CoMn2 [No. 139] / PBE / theoretical band gap 0.0 eV
Hg2SnF6 [R-3] / HSE06 / theoretical band gap 3.7 eV
tetragonal YOF [No. 129] / PBE0 / theoretical band gap 7.4 eV [observed: YOF (R-3m): band gap 7.2 eV (powder)]
PdPtS2 [Pmmm] / HSE06 / theoretical band gap 1.1 eV
Ni6As [P63/m] / PBE / theoretical band gap 0.0 eV
wurtzite ZnSe [No. 186] / HSE06 / theoretical band gap 2.5 eV [observed: band gap 2.8 eV (wurtzite)]
SbAs2Te3I3 [C2/m] / HSE06 / theoretical band gap 1.1 eV
BiOF [No. 87] / HSE06 / theoretical band gap 4.2 eV [observed: BiOF (P4/nmm): band gap 3.64 eV]
WMg2Te2Cl4 [No. 160] / HSE06 / theoretical band gap 1.4 eV
CaGa2O(BO3)2 [R32] / HSE06 / theoretical band gap 5.8 eV
CuSc3SiS7 [P63] / r2SCANh / theoretical band gap 2.5 eV
MgSr2TeO6 [No. 12] / HSE06 / theoretical band gap 4.6 eV
WNiN2 [No. 194] / HSE06 / theoretical band gap 1.0 eV
K2TeO4 [No. 139], start: r²SCAN / GW (G₀W₀@r2SCAN) / theoretical band gap 3.9 eV
CaSrLi2H6 [No. 155] / DD-RSH-CAM with spin-orbit coupling / theoretical band gap 3.8 eV
CsSiO3H [No. 9] / r2SCAN+rVV10 / theoretical band gap 5.5 eV